Computed values

compound; symmetry; method; result; expt.
LiAgBi2Se4; P2/m; evGW@r2SCAN; computed band gap 0.75 eV; -
Sr2LaTaO6; R-3; DFT-HSE06; "lattice constant a 6.052 Å; lattice constant c 14.38 Å; density 6.456 g/cm³; mean distance to the nearest neighbour 2.137 Å"; -
C7H6N4S; P-1; rVV10; volume 10.6 Å³ per atom; volume 11.13 Å³/atom (100 K, diffraction)
TiCo4Al3; P4/mmm; PET-OMat-S (machine-learned potential); energy of formation -0.59 eV per atom; -